{"formula": "zinc titanium oxide (Zn6TiO8)", "sg": "Fm-3m", "case": "+1.5% axial strain along [111] at fixed cross-section", "xc": "r2SCAN meta-GGA", "remark": "without LO-TO splitting", "highest optical phonon frequency at Γ [cm-1]": 627}
{"formula": "CdHg4Se3Te2", "sg": "Imm2", "case": "(001)-plane biaxial strain: -0.8%", "xc": "DFT (PBEsol)", "remark": "without LO-TO splitting", "highest optical phonon frequency at Γ [cm-1]": 170}
{"formula": "AuSbF6", "sg": "R-3", "xc": "BLYP", "remark": "without LO-TO splitting", "highest optical phonon frequency at Γ [cm-1]": 523}
{"formula": "intermetallic BaZrCo2", "sg": "P4/mmm", "xc": "HSE06 hybrid DFT", "remark": "without LO-TO splitting", "highest optical phonon frequency at Γ [cm-1]": 187}
{"formula": "M-YTaO4", "sg": "C2/c", "xc": "HSE06 hybrid DFT", "remark": "without LO-TO splitting", "highest optical phonon frequency at Γ [cm-1]": 831, "experimental value": "highest zone-centre phonon = 825 cm⁻¹ (powder, Raman at room temperature)"}
{"formula": "Zn6S5Te", "sg": "Cm", "case": "+2% axial strain along [010] at fixed cross-section", "xc": "r2SCAN meta-GGA", "remark": "without LO-TO splitting", "highest optical phonon frequency at Γ [cm-1]": 331}
{"formula": "NiPtAl2", "sg": "P4/mmm", "case": "-1.6% uniaxial strain along [001]", "xc": "SevenNet-l3i5 (machine-learned potential)", "remark": "doubtful: it relaxed to a cell whose proportions differ from the given one's by over 8%; without LO-TO splitting", "highest optical phonon frequency at Γ [cm-1]": 333}
{"formula": "barium strontium germanide (BaSrGe)", "sg": "F-43m", "xc": "DFT (PBEsol)", "remark": "without LO-TO splitting", "highest optical phonon frequency at Γ [cm-1]": 107}
{"formula": "Na7SbO6", "sg": "R3", "xc": "r2SCAN meta-GGA", "remark": "without LO-TO splitting", "highest optical phonon frequency at Γ [cm-1]": 597}
{"formula": "lead zinc sulfide (PbZnS2)", "sg": "Pmn21", "xc": "DFT (PBEsol)", "remark": "without LO-TO splitting", "highest optical phonon frequency at Γ [cm-1]": 335}
{"formula": "Y2ZnIn", "sg": "Fm-3m", "case": "+0.5% biaxial strain in the (110) plane", "xc": "CHGNet 0.3.0 (machine-learned potential)", "remark": "without LO-TO splitting", "highest optical phonon frequency at Γ [cm-1]": 96}
{"formula": "Cu2ZnY2Se5", "sg": "Cm", "xc": "MACE-MPA-0 (machine-learned potential)", "remark": "without LO-TO splitting", "highest optical phonon frequency at Γ [cm-1]": 235}